rVV10 predicts that In substituting for Fe in FeZrBr6 in C2/m (1 in 4) has a length of lattice vector a of 6.604 angstrom, a lattice parameter b of 11.46 angstrom, a lattice parameter c of 6.355 angstrom, an average distance from the impurity site to the 6 nearest atoms of 2.738 angstrom and a lattice volume change on a per-atom basis of 2.164 %.
r²SCAN predicts that silver sulfite in P2_1/c has a length of lattice vector a of 4.602 angstrom, a lattice parameter b of 8.009 angstrom and a lattice parameter c of 10.27 angstrom. Measurements on it find a = 4.651, b = 7.891, c = 11.173 Å (diffraction, on the paper's own axes).
r²SCAN gives Mg2TaPt3 in P4/mmm a length of lattice vector a of 2.895 angstrom, a lattice parameter c of 11.24 angstrom, a density ρ of 14.35 g/cm³, an average nearest-neighbor distance ⟨d_NN⟩ of 2.762 angstrom and a shortest interatomic distance d_min of 2.724 angstrom.
r²SCAN predicts that Ge-site In (In_Ge) in Sr3Ga3Ge2TaO14 in P321 (1 out of 4) has a length of lattice vector a of 8.447 angstrom, a lattice parameter c of 5.136 angstrom, an average distance from the impurity site to the 4 nearest atoms of 2.020 angstrom and a lattice volume change on a per-atom basis of 1.576 %.